{"formula": "Ga2AlAsSb2(010) surface", "sg": "Imm2", "case": "film thickness 4.2 Å", "xc": "HSE06 hybrid DFT", "VBM depth below vacuum [eV]": 5.3}
{"formula": "ordered MgCl0.5Br1.5", "sg": "P2/m", "case": "isolated sheet, 1-layer", "xc": "PBE+D3(BJ)", "VBM depth below vacuum [eV]": 7.3}
{"formula": "beta-Si3N4(0001) surface", "sg": "P6_3/m", "case": "film thickness 4.4 Å", "xc": "r2SCAN+D4", "VBM depth below vacuum [eV]": 6.0}
{"formula": "Ge5SiP6", "sg": "Cm", "case": "isolated sheet, 2-layer-thick film", "xc": "PBE0@PBE", "VBM depth below vacuum [eV]": 5.5}
{"formula": "CdSnS3 (cadmium tin sulfide)", "sg": "R-3", "case": "(11-20) face, film thickness 6.6 Å", "xc": "DFT (PBE)", "VBM depth below vacuum [eV]": 6.3}
{"formula": "corundum-type In2O3(0001) surface", "sg": "R-3c", "case": "film thickness 4.9 Å", "experiment": "In2O3 (Ia-3): ionisation energy 8.15 eV", "xc": "r2SCAN meta-GGA", "VBM depth below vacuum [eV]": 5.7}
{"formula": "GaAlAsBi(11-20) surface", "sg": "R3m", "case": "film thickness 8.6 Å", "xc": "DFT-LDA", "VBM depth below vacuum [eV]": 4.8}
{"formula": "GeP", "case": "isolated sheet", "xc": "DFT (PBEsol)", "VBM depth below vacuum [eV]": 5.6}
{"formula": "PtSe2", "case": "sheet", "xc": "r2SCAN meta-GGA", "VBM depth below vacuum [eV]": 6.0}
{"formula": "ordered W0.5Mo0.5O3", "sg": "Pm", "case": "isolated sheet, 2-layer-thick film", "xc": "DFT-LDA", "remark": "doubtful", "VBM depth below vacuum [eV]": 9.0}
{"formula": "InGa5As6", "sg": "Cm", "case": "(010) surface, 12.2 Å film", "xc": "DFT (PBEsol)", "VBM depth below vacuum [eV]": 4.9}
{"formula": "B6P(0001) surface", "sg": "R-3m", "case": "film thickness 7.9 Å", "xc": "SCAN", "VBM depth below vacuum [eV]": 5.7}
{"formula": "SnSSe", "sg": "P2/m", "case": "sheet, 1 layer", "xc": "HSE06@PBE", "VBM depth below vacuum [eV]": 6.6}
{"formula": "Ga2Al3PSb4", "sg": "R3m", "case": "(11-20) surface, 8.5 Å film", "xc": "r2SCAN meta-GGA", "VBM depth below vacuum [eV]": 5.1}
{"formula": "BeCl2 (beryllium chloride)", "sg": "P-3m1", "case": "isolated sheet, 3-layer-thick film", "xc": "PBE+D3(BJ)", "VBM depth below vacuum [eV]": 7.6}
{"formula": "ordered ZnSe0.2Te0.8(100) surface", "sg": "I-4", "case": "film thickness 9.5 Å", "xc": "HSE06@PBE", "VBM depth below vacuum [eV]": 5.7}
{"formula": "ordered GaTe0.5Se0.5", "sg": "P6_3mc", "case": "isolated sheet, 1-layer", "xc": "DFT-LDA", "remark": "doubtful", "VBM depth below vacuum [eV]": 5.7}
{"formula": "fluorite-type BaCl2(110) surface", "case": "film thickness 7.7 Å", "xc": "r2SCAN meta-GGA", "VBM depth below vacuum [eV]": 6.3}
{"formula": "CsRbCl2", "sg": "P-3m1", "case": "(10-10) surface, 16.0 Å film", "xc": "DFT (PBEsol)", "VBM depth below vacuum [eV]": 6.3}
{"formula": "GeBiSbTe4", "sg": "R3m", "case": "isolated sheet, 1-layer", "xc": "rev-vdW-DF2", "VBM depth below vacuum [eV]": 5.2}
{"formula": "Sc2AlN3 (scandium aluminum nitride)", "sg": "Immm", "case": "(001) face, film thickness 18.3 Å", "xc": "LAK", "VBM depth below vacuum [eV]": 3.6}
{"formula": "AlBN2", "case": "isolated sheet", "xc": "TPSS", "VBM depth below vacuum [eV]": 5.3}
{"formula": "GaAs (gallium arsenide)", "case": "thin film exposing the (10-10) face, approximately 10 Å thick, with P on the outermost As sites", "xc": "DFT (PBEsol)", "VBM depth below vacuum [eV]": 5.2}
{"formula": "Tl2FeGeTe4(100) surface", "sg": "I-42m", "case": "film thickness 8.2 Å", "xc": "DFT (PBEsol)", "VBM depth below vacuum [eV]": 4.8}
{"formula": "MgScAlO4", "sg": "R3m", "case": "(11-20) surface, 6.5 Å film", "xc": "DFT (PBEsol)", "VBM depth below vacuum [eV]": 5.9}
{"formula": "In3P2As(010) surface", "sg": "Imm2", "case": "film thickness 6.4 Å", "xc": "HSE06 hybrid DFT", "VBM depth below vacuum [eV]": 5.4}
{"formula": "SnO2 (tin oxide)", "sg": "P3_221", "case": "(0001) face, film thickness 6.4 Å", "experiment": "SnO2 (rutile, P42/mnm): ionisation energy 8.5 eV", "xc": "optB88-vdW", "remark": "doubtful: this method may have relaxed the cell to another structure than the given one", "VBM depth below vacuum [eV]": 7.0}
{"formula": "ordered In0.4Al0.6As(11-20) surface", "sg": "R3m", "case": "film thickness 8.3 Å", "xc": "DFT-LDA", "VBM depth below vacuum [eV]": 5.3}
{"formula": "H3OCl", "case": "isolated sheet", "xc": "PW91", "VBM depth below vacuum [eV]": 8.0}
{"formula": "4H-Ge(0001) surface", "sg": "P6_3/mmc", "case": "d_slab = 6.7 Å, hydrogen termination", "xc": "DFT (PBE)", "VBM depth below vacuum [eV]": 4.7}
{"formula": "InTe (indium telluride)", "sg": "I4/mcm", "case": "(101) face, film thickness 8.1 Å", "xc": "DFT (PBEsol)", "VBM depth below vacuum [eV]": 4.3}
{"formula": "WSiC2(11-20) surface", "sg": "R3m", "case": "film thickness 6.2 Å", "xc": "WC", "VBM depth below vacuum [eV]": 4.6}